Heusler MnCo2Ge (+2% (111) biaxial strain) was studied in HISS, where its calculated VBM–CBM gap equals 0.00 eV. When unstrained MnCo2Ge (L21 Heusler, Fm-3m) is measured, the band gap is 0 eV (metallic, no gap).

Within r²SCAN+rVV10, CO2 (Pbcn) (remark: doubtful) is found to have a mean atomic volume of 13.8 Å3/atom. As measured, CO2 (Pa-3) has a volume of 14.82 Å³/atom (150 K, diffraction).